According to DFT (r2SCAN), SnS (#187) has a volume of 24.3 A^3/atom. When SnS (Pnma) is measured, the volume is 24.54 Å³/atom (diffraction).

At the DFT (r2SCAN) level, NbMo3 (#65) shows a D_calc of 9.767 g/cm³, a mean NN distance of 2.723 Å, a lattice parameter a of 3.184 Å, a lattice constant b of 4.514 Å, a lattice constant c of 9.009 Å and an average first-shell bond length around the Mo site of 2.897 Å.

At the EAM (force field) level, Ta2W2Mo3 (#12) ((001) biaxial strain, ε = -0.8%) shows a volume of 16.2 A^3/atom.

At the DFT (PBEsol) level, CdGeCS (Pmm2) shows a D_calc of 5.407 g/cm³, a mean NN distance of 2.118 Å, a lattice parameter a of 3.360 Å, a lattice constant b of 3.765 Å, a lattice constant c of 5.563 Å and a mean bond length between the Cd site and its 2 nearest neighbours of 2.210 Å.

At the DFT-LDA level, InB3Sb4 (#160) shows a N(E) within ~0.2 eV of EF of 0.301 states/eV per atom.

According to HSEsol, Sn2Re2SeTe7 (#156) (remark: doubtful) has a total magnetic moment per atom of 0.07 μB per atom.

At the DFT (r2SCAN) level, Y2TaNbO8 (#71) shows a hole conductivity effective mass (directional harmonic mean) of 2.269 m₀.

According to DFT (PBE), KLiTa2O6 (#146) ((0001) biaxial strain, ε = -1.2%) has a volume of 12.6 A^3/atom.

At the DFT (r2SCAN) level, hP12-WB2 (P63/mmc) (-2.4% biaxial strain in the (10-10) plane, other dimensions held) shows a N(E) within ~0.4 eV of EF of 0.237 states/eV per atom, a strain energy per atom of 31.07 meV atom⁻¹ and a mean in-plane stress σ∥ (positive = tensile) of -23.64 GPa.

According to DFT-LDA, MnCoB2 (#119) has a N(E) within ~0.2 eV of EF of 0.666 states/eV per atom, a DOS spin polarization near EF of 39.74 % and a maximum local spin moment of 1.329 μB.

According to MACE-MPA-0 (machine-learned potential), HgZnSSe (P3m1) (remark: without LO-TO splitting) has a highest Γ-point phonon frequency of 248 cm⁻¹.

According to DFT (PBEsol), TlInV2O6 (#148) (R-3-ordered, unlike-pair fraction 100%) (remark: doubtful) has a lattice parameter a of 5.867 Å.

At the PBE+D3 level, Ba2AuInCl8 (P4mm) shows a N(E) within ~0.4 eV of EF of 0.121 states/eV per atom.

At the PET-OMat-S (machine-learned potential) level, CoNi3 (#194) shows an energy relative to the R-3m phase of 15.63 meV atom⁻¹.

According to DFT (r2SCAN), PtPd2NiSi4 (#6) has a volume of 14.2 A^3/atom.

According to vdW-DF2, CsAlH4 (#119) has a theoretical Eg of 4.73 eV.

According to PET-OMat-S (machine-learned potential), Pb7S4Se3 (#166) (R-3m-ordered, unlike-pair fraction 43%) has an energy relative to the R-3m ordering with 29% unlike pairs of 0.287 meV atom⁻¹.

According to DFT (r2SCAN), AuAgSn3 (#5) has a volume of 23.8 A^3/atom.

According to DFT (PBEsol), LaSb2CoO6 (#146) (external pressure of 7.5 GPa) has a total magnetic moment per atom of 0.27 μB per atom.

At the optB88-vdW level, cubic SrSnO3 (#221) shows a K0 of 135 GPa.

According to EAM (force field), W6PtAg (Pm-3) has a lowest optical-branch frequency at the BZ center (negative for an imaginary mode) of 105.3 cm⁻¹.

At the PBE+U level, ordered W0.5Mo0.5O3 (#74) (remark: doubtful) shows a hole conductivity effective mass (directional harmonic mean) of 1.633 m₀.

At the HSE06@PBE level, Ca2BiTaO6 (#87) shows a theoretical Eg of 3.62 eV.

According to rev-vdW-DF2, romarchite (SnO) has an elastic modulus C33 of 33.13 GPa, an elastic modulus C44 of 27.45 GPa and a Poisson's ratio (Voigt–Reuss–Hill average) of 0.244.

At the DFT (PBE) level, Si2CGe (#156) ((0001) biaxial strain, ε = -3%) (remark: doubtful) shows a strain energy per atom of 18.42 meV atom⁻¹.

According to DFT (PBEsol), GaAs (#194) has a N(E) within ~0.2 eV of EF of 0.446 states/eV per atom and a Fermi velocity averaged over the Fermi surface of 8.567 10⁵ m/s.

At the DFT (PBEsol) level, ordered Ge0.375Si0.625 (#38) shows a D_calc of 3.549 g/cm³, a mean NN distance of 2.374 Å, a lattice parameter a of 3.899 Å, a lattice constant b of 7.802 Å, a lattice constant c of 11.02 Å and an average first-shell bond length around the Ge site of 2.403 Å.

According to LAK, VN (Fm-3m) has an enthalpy of formation of -1.08 eV/atom. As measured, VN (Fm-3m) has a formation enthalpy of -217.2 kJ/mol (298 K).

At the rev-vdW-DF2 level, AlB2N3 (#63) shows a volume of 10.5 A^3/atom.

At the PBE+U level, EuLaNiGa7 (#99) shows a total magnetic moment per atom of 0.70 μB per atom.

At the MS2 level, Fe2Co5Ni (#123) (under uniaxial strain of +2% in the [001] direction) shows a volume of 11.1 A^3/atom.

According to DFT (PBEsol), InScN2 (P-4m2) (+0.5% biaxial strain in the (001) plane) has a lowest optical-branch frequency at the BZ center (negative for an imaginary mode) of 162.6 cm⁻¹ and an average electronic part of the relative permittivity of 6.904.